AgLi₂LaP₂ (space group P3̄m1), uniaxial [0001] strain of -1.5%
functional: LDA
calculated band gap: 0.15 eV

3R-WSe₂, ε_biax = +0.5% in the (0001) plane
functional: rev-vdW-DF2
strain normal to the (0001) plane: -0.370 %

CdS (space group P4₂/mnm), uniaxial [110] strain of -2.4%
functional: r2SCAN+D4
calculated smallest direct gap: 1.681 eV
measured: unstrained CdS (hexagonal, P63mc): band gap 2.42 eV

Mn3HgSe2Te2 (space group P3m1)
functional: MS2
remark: not the ground state
net magnetic moment: 1.88 μB per atom

Fe₉SnSi₂ (space group Immm)
functional: MACE-MPA-0 (machine-learned potential)
volume: 12.0 Å³ per atom

tetragonal LaVO4 (space group I41/amd)
functional: r²SCAN
lattice constant a: 7.467 Å
lattice constant c: 6.544 Å
density: 4.621 g/cm³
mean distance to the nearest neighbour: 1.838 Å
measured: a = 7.457, c = 6.548 Å (powder)

MgGaN (space group P4/nmm)
functional: PET-OMAD-S (machine-learned potential)
volume: 12.5 Å³ per atom

trigonal BaSi₂, ε_biax = +0.75% in the (101̄0) plane
functional: SevenNet-0 (machine-learned potential)
remark: without LO-TO splitting
highest zone-center phonon frequency: 266 cm⁻¹
measured: BaSi2 (orthorhombic, Pnma): highest zone-centre phonon 486 cm⁻¹ (film, Raman microscopy)

CuIn₂ (space group P4/mmm)
functional: GGA-PBEsol
remark: without LO-TO splitting
highest zone-center phonon frequency: 185 cm⁻¹

tetragonal PbWO₄, initial structure: I41/a
functional: GGA-PBEsol
volume: 14.8 Å³ per atom
measured: volume 14.91 Å³/atom (1 K, diffraction)

Ta₃In (space group P4/mmm)
functional: r²SCAN
resistivity at 300 K: 27.7 μΩ cm

TaRh₂ (space group Cmmm), ε_biax = -0.8% in the (001) plane
functional: r²SCAN
volume: 14.8 Å³ per atom

Cu₃N (space group P6₃22), using the Ni₃N cell parameters
functional: GGA-PBEsol
remark: without LO-TO splitting
highest zone-center phonon frequency: 633 cm⁻¹
measured: Cu3N (cubic anti-ReO3, Pm-3m): highest zone-centre phonon 629.1 cm⁻¹ (film, FTIR reflectivity and transmissivity)

HfTa₂AlC₄ (space group Pmmm)
functional: GGA-PBEsol
remark: without LO-TO splitting
highest zone-center phonon frequency: 725 cm⁻¹

Ni₂CuMg₃ (space group P3̄m1)
functional: PET-OMat-S (machine-learned potential)
elastic constant C44: 27.19 GPa
Poisson's ratio (Hill average): 0.340
longitudinal speed of sound in a polycrystal: 5.051 km/s
transverse speed of sound in a polycrystal: 2.486 km/s
elastic Debye temperature: 340.9 K

Ta₂TiGeSi₅ (space group C2)
functional: PET-OMat-S (machine-learned potential)
remark: without LO-TO splitting
highest zone-center phonon frequency: 380 cm⁻¹